Computed values

3C-SiC (space group F-43m, cubic), +1% biaxial strain in the (110) plane by HSEsol -> computed direct band gap 5.533 eV; vs measured: unstrained SiC (3C, F-43m): smallest direct gap = 6.0 eV (298 K)
B1 AlN, +2.4% biaxial strain in the (001) plane, other dimensions held by DFT (PBEsol) -> computed direct band gap 4.923 eV; vs measured: AlN (F-43m): smallest direct gap = 5.93 eV (film, spectroscopic ellipsometry)
Y3Sc2InN6 (space group Cmmm) by HSE06 hybrid DFT -> computed direct band gap 1.614 eV
Pb4SnSTe4 (space group R3m, rhombohedral) by HSE03 -> computed direct band gap 0.650 eV
Cd2Zn2Se3Te (space group Pm, monoclinic), +2.25% shear strain between [001] and [010] by WC -> computed direct band gap 0.529 eV
LiAs3O8 (space group C2/m, monoclinic) by HSE06 hybrid DFT -> computed direct band gap 3.466 eV
SnGe7Si4 (space group P1, triclinic), +1.6% biaxial strain in the (001) plane, other dimensions held by HISS+SOC -> computed direct band gap 0.891 eV, E_strained − E_unstrained 7.533 meV per atom, average in-plane stress (σxx + σyy)/2 (tensile > 0) 3.249 GPa
Na2ThAs2 (space group P-3m1, trigonal), +2.4% biaxial strain in the (11-20) plane, other dimensions held by LC-ωPBE -> computed direct band gap 6.423 eV, E_strained − E_unstrained 10.31 meV per atom, average in-plane stress (σxx + σyy)/2 (tensile > 0) 2.491 GPa